Calculated properties

[HSE06+D3] rock-salt YbSe: computed bandgap energy = 0.93 eV; vs experimental value: optical gap = 1.5 eV (optical absorption)
[G₀W₀@HSE06 with spin-orbit coupling] triclinic CuWO₄, at the r²SCAN equilibrium geometry: computed bandgap energy = 4.14 eV; vs experimental value: band gap = 2.3 eV (triclinic, wolframite-related, 300 K, optical absorption)
[BLYP] EuAuSb [P6₃/mmc, hexagonal]: cell volume per atom = 29.6 Å3/atom; vs experimental value: volume = 26.70 Å³/atom (diffraction)
[vdW-DF-cx] cubic KNbO₃: rigidity modulus μ of the isotropic aggregate = 120 GPa, effective isotropic Young modulus Y = 297 GPa, ν (polycrystalline) = 0.235, elastic tensor component C11 = 413 GPa, elastic tensor component C12 = 73.8 GPa, elastic tensor component C13 = 73.8 GPa; vs experimental value: C11 = 255 GPa (cubic perovskite), C12 = 80 GPa (cubic, high-temperature cubic phase)
[r²SCAN] VAu₂ [Cmcm, orthorhombic]: E_form = -0.17 eV per atom
[r²SCANh] β-PbF₂: zone-center transverse-optic mode frequency ω_TO = 103 cm^-1; vs experimental value: zone-centre TO phonon = 103 cm⁻¹ (fluorite, single crystal, infrared)
[evGW0] orthorhombic GeS, structure relaxed with r2SCAN+rVV10: computed bandgap energy = 1.89 eV; vs experimental value: band gap = 1.7 eV (orthorhombic distorted rocksalt)
[rVV10] orthorhombic YFeO₃ [Pnma, orthorhombic]: unit-cell edge length a = 5.685 Å, cell parameter along the b axis = 7.650 Å, cell length c = 5.308 Å; vs experimental value: a = 5.601, b = 7.613, c = 5.285 Å (295 K, powder XRD, on the paper's own axes)
[PBE+D3] BaSm2Ti4O12 [Pm]: electronic dielectric constant = 6.02
[r²SCAN+rVV10] TbPO₄ [I4₁/amd, tetragonal]: unit-cell edge length a = 6.896 Å, cell length c = 6.036 Å; vs experimental value: a = 6.931, c = 6.061 Å (diffraction)
[r²SCAN] Bi2WO6 [Pca21]: unit-cell edge length a = 5.486 Å, cell parameter along the b axis = 16.587 Å, cell length c = 5.509 Å; vs experimental value: a = 5.434, b = 16.426, c = 5.456 Å (powder XRD, on the paper's own axes)
[r²SCAN+U, harmonic] spinel ZnFe2O4 [Fd-3m] (remark: with Born charges and ε∞ in PBEsol+U): highest Γ-point phonon frequency including LO-TO splitting = 663 cm^-1